Calculated properties

Q: What does GGA-PBEsol give for Hf3Cr5 (Cmmm) (remark: doubtful)?
A: The DOS near E$_F$ (about ±0.2 eV) is 1.060 states/eV per atom, the spin polarization around the Fermi energy is -47.84 % and the largest on-site spin moment is 1.772 Bohr magnetons.

Task: estimate the r²SCAN result for Pd$_5$Cd (C2/m, No. 12).
Answer: DOS near E$_F$ (about ±0.2 eV) 1.294 states/eV per atom

Task: estimate the DFT-LDA result for LaIr$_3$Ni$_2$ (P6/mmm, No. 191).
Answer: DOS near E$_F$ (about ±0.2 eV) 0.895 states/eV per atom

Task: estimate the r2SCAN+D3(BJ)-ATM result for TaSe$_2$ (Fmm2, No. 42).
Answer: DOS near E$_F$ (about ±0.2 eV) 0.772 states/eV per atom and average v$_F$ 2.713 10⁵ m/s

Task: estimate the r²SCAN result for Li3Ag2Cu (Amm2) (-2% biaxial strain in the (001) plane).
Answer: DOS near E$_F$ (about ±0.2 eV) 0.299 states/eV per atom, elastic strain energy 3.034 meV atom⁻¹ and mean in-plane stress σ$_∥$ (positive = tensile) -1.601 GPa

Q: What does HSEsol give for In2B2NAs3 (Amm2)?
A: The DOS near E$_F$ (about ±0.2 eV) is 0.346 states/eV per atom.

Task: estimate the LDA (VWN) result for AlB2-type CrB2 (P6/mmm) (+3% biaxial strain in the (0001) plane, other dimensions held).
Answer: DOS near E$_F$ (about ±0.2 eV) 0.947 states/eV per atom, average v$_F$ 2.513 10⁵ m/s, spin polarization around the Fermi energy 51.56 % and largest on-site spin moment 0.484 Bohr magnetons
As measured, unstrained CrB2 (hexagonal C32 (AlB2-type), P6/mmm) has an ordered moment of 0.5 μB (single crystal, for Cr, neutron scattering).

Task: estimate the r²SCAN result for antiperovskite Co$_4$N (pressurized to 8 GPa).
Answer: DOS near E$_F$ (about ±0.2 eV) 0.991 states/eV per atom, spin polarization around the Fermi energy -79.81 % and largest on-site spin moment 2.073 Bohr magnetons
In the lab, Co4N (Pm-3m) shows an ordered moment of 1.75 μB (film, for Co, 17 K, polarised neutron reflectivity at 0.5 T).

Q: What does r²SCAN give for CrC (Fm$\bar{3}$m, No. 225)?
A: The DOS near E$_F$ (about ±0.2 eV) is 0.469 states/eV per atom, the average v$_F$ is 2.620 10⁵ m/s, the spin polarization around the Fermi energy is 74.72 % and the largest on-site spin moment is 2.196 Bohr magnetons.

Task: estimate the AM05 result for LuNi$_2$ (Fd$\bar{3}$m, No. 227) (fixed ScNi$_2$ cell).
Answer: DOS near E$_F$ (about ±0.2 eV) 0.541 states/eV per atom and largest on-site spin moment 0.000 Bohr magnetons

Q: What does DFT-LDA give for Pd$_6$Si (P4/mmm, No. 123)?
A: The DOS near E$_F$ (about ±0.2 eV) is 0.596 states/eV per atom.

Q: What does MS-PBEl give for Hf$_2$Ir$_3$Ni$_3$ (Pmmm, No. 47) ((010) in-plane biaxial strain of -0.75%)?
A: The DOS near E$_F$ (about ±0.2 eV) is 0.773 states/eV per atom.

Q: What does r2SCAN-L give for Sc$_5$FeAg$_4$ (P4/mmm, No. 123)?
A: The DOS near E$_F$ (about ±0.2 eV) is 0.799 states/eV per atom.

Task: estimate the PBEsol+SOC result for ordered Sn$_{0.5}$Ge$_{2.5}$Pb (Pmm2, No. 25).
Answer: DOS near E$_F$ (about ±0.2 eV) 0.136 states/eV per atom

Task: estimate the r²SCAN result for CuAl6 (I4/mmm) (-0.75% biaxial strain in the (001) plane).
Answer: DOS near E$_F$ (about ±0.2 eV) 0.340 states/eV per atom, elastic strain energy 0.761 meV atom⁻¹ and mean in-plane stress σ$_∥$ (positive = tensile) -0.980 GPa

Task: estimate the DFT-LDA result for Hf$_2$ZrO (Cc, No. 9).
Answer: DOS near E$_F$ (about ±0.2 eV) 0.354 states/eV per atom

Q: What does r²SCAN give for a free-standing 2D crystal of HfZrTaS$_6$ (in-plane ε$_{xx}$ = ε$_{yy}$ = +2.4%)?
A: The DOS near E$_F$ (about ±0.2 eV) is 0.404 states/eV per atom, the elastic strain energy is 13.35 meV atom⁻¹ and the average in-plane stress σ$_{2D}$ (+ tensile, − compressive) is 2.328 N/m.

Q: What does r²SCAN give for Ta$_4$AuC$_2$As (P$\bar{6}$m2, No. 187) ((0001) in-plane biaxial strain of +1.6%) (remark: doubtful: the average over energy may be far from the value at the Fermi level itself, and can even change the other way)?
A: The DOS near E$_F$ (about ±0.2 eV) is 0.291 states/eV per atom.

Task: estimate the HSE result for MoNbCo$_2$Si$_4$ (P$\bar{4}$m2, No. 115).
Answer: DOS near E$_F$ (about ±0.2 eV) 0.529 states/eV per atom

Task: estimate the BEEF-vdW result for MoP$_2$ (Cmc2$_1$, No. 36) (pressurized to 9 GPa).
Answer: DOS near E$_F$ (about ±0.2 eV) 0.165 states/eV per atom

Q: What does DFT-LDA give for TaNbCo$_3$Al$_3$ (P4mm, No. 99) ((001) in-plane biaxial strain of -1%)?
A: The DOS near E$_F$ (about ±0.2 eV) is 0.967 states/eV per atom.

Task: estimate the r2SCAN+rVV10 result for Nb$_2$WCo$_5$ (Imm2, No. 44).
Answer: DOS near E$_F$ (about ±0.2 eV) 1.087 states/eV per atom

Task: estimate the rSCAN result for HgGeTe (P3m1, No. 156).
Answer: DOS near E$_F$ (about ±0.2 eV) 0.222 states/eV per atom and average v$_F$ 6.356 10⁵ m/s

Q: What does WC give for Zr$_3$NbIn$_2$C$_2$ (P3m1, No. 156)?
A: The DOS near E$_F$ (about ±0.2 eV) is 0.365 states/eV per atom.